Computed values

orthorhombic Fe-Ni-Zn compound FeNi2Zn (space group Pmma, #51) was studied in r²SCAN, where its ΔHf equals -0.13 eV/atom. Within r²SCAN, tetragonal KLiCe2O5 (potassium lithium cerium oxide) (space group I4/mcm, #140) is found to have a ΔHf of -2.98 eV/atom. NaZr2Ta4Bi2 (space group I4/mmm) was studied in r²SCAN, where its density equals 11.06 g/cc, its E_hull (compound itself excluded from the hull) equals 133 meV per atom, its cohesive energy per atom equals 5.57 eV/atom and its density of states at the Fermi level equals 0.59 per eV per atom. trigonal GdGaAl34N36 (gadolinium gallium aluminum nitride) (space group P3m1, #156) was studied in HSE, where its theoretical band gap equals 5.05 eV. AgAl11O17 (space group P63/mmc) was studied in r²SCAN, where its magnetic moment per atom equals 0.00 μB/atom. Within r2SCAN+U, orthorhombic K2FeTiO4 (potassium iron titanium oxide) (space group Pca2_1, #29) is found to have a ΔHf of -2.33 eV/atom. Within r²SCAN, the (111) facet of tetragonal W3B4 (tungsten boride) (space group P-4m2, #115) is found to have a γ_surf of 1.47 J/m^2. N-wollastonite (YSiO2N) (space group C2/c) was studied in PBEsol ΔSCF, scaled to measurement, where its estimated position of the lowest-energy 4f–5d absorption of trivalent cerium equals 3.45 eV. monoclinic SnSe2 (tin selenide) (space group C2/m, #12) was studied in r2SCAN+rVV10, where its average volume per atom equals 27.4 Å³ per atom. In experiments on SnSe2 (P-3m1), the volume is 25.74 Å³/atom (diffraction). Within NEVPT2, tetragonal AsLiO4Zn (space group I-4, #82) is found to have an E(⁴T_1(F)) of Co²⁺ of 0.89 eV and a Co²⁺ ⁴A_2 → ⁴T_1(P) transition energy of 2.51 eV. tetragonal Pt-Hg-Al compound Pt5Hg2Al (space group P4/mmm, #123) (face: (0 0 1)) was studied in r²SCAN (remark: with most of the surface rearranged), where its area-averaged γ of the equilibrium crystal shape (ECS) equals 1.16 J/m^2, its largest {hkl} Wulff area fraction equals 43 %, its flatness of the Wulff polyhedron equals 1.13, its elongation of the equilibrium morphology equals 1, its degree of sphericity of the equilibrium crystal habit equals 0.94 and its E_f of a 5 nm nanoparticle equals -0.184 eV/atom. Within r²SCAN, Nb7Pd4Pt12Au4 (space group Cm) is found to have a density of 16.20 g/cc, an E_hull (compound itself excluded from the hull) of 36 meV per atom, a cohesive energy per atom of 5.88 eV/atom and a density of states at the Fermi level of 0.55 per eV per atom. Within r²SCAN, trigonal Y2ZrN3 (yttrium zirconium nitride) (space group P-3m1, #164) is found to have a ΔHf of -1.97 eV/atom. trigonal Ti4AuB7 (titanium gold boride) (space group P-3m1, #164) was studied in r²SCAN, where its magnetic moment per atom equals 0.00 μB/atom. Within the study of doping limits (r2SCAN, against HSE06's band edges), cubic NbFeSb (niobium iron antimonide) (space group F-43m, #216) is found to have a p-type pinning level E_pin − E_VBM of -0.14 eV and an n-type dopability limit below the conduction-band minimum (CBM) of -0.09 eV. tetragonal Zr-Ir compound Zr2Ir(101) surface (space group I4/mcm, #140) was studied in r²SCAN, where its γ_surf equals 1.87 J/m^2. Within GGA-PBEsol, hexagonal Ta7Nb12N20 (tantalum niobium nitride) (space group P-6m2, #187) is found to have a ΔHf of -1.28 eV/atom. Within the study of doping limits (r2SCAN, against HSE06's band edges), B-Ta2O5 (space group C2/c) is found to have an n-type dopability limit below the conduction-band minimum (CBM) of -0.47 eV and a p-type pinning level E_pin − E_VBM of 1.74 eV. Within r²SCAN, tetragonal Co-Pt compound Co5Pt4 (space group P4/mmm, #123) is found to have a ΔHf of -0.12 eV/atom. Within r²SCAN, hexagonal Zr-Nb-Al compound ZrNb6Al5 (space group P6/mmm, #191) (remark: the magnetic order is undecided) is found to have a site magnetic moment (max.) of 0.24 μ_B, a magnetization of 0.00 T, a magnitude of the spin polarization at the Fermi level of 0.00 % and an energy gain of the FM state over the most stable alternative spin configuration of -1 meV per magnetic atom. tetragonal Pd6Se (palladium selenide) (space group P4/mmm, #123) was studied in GGA-PBEsol, where its density equals 10.99 g/cc, its E_hull (compound itself excluded from the hull) equals 25 meV per atom and its density of states at the Fermi level equals 0.60 per eV per atom. rhombohedral Co2CuBeSi4 (cobalt copper beryllium silicide) (space group R-3m, #166) was studied in r²SCAN, where its ΔHf equals -0.18 eV/atom. monoclinic Bi2O6S (space group C2/c, #15) was studied in r2SCAN+rVV10, where its average volume per atom equals 12.9 Å³ per atom. Within r²SCAN, rhombohedral ordered NiGe0.5Si1.5 (space group R-3m, #166) is found to have an incompressibility of 148 GPa.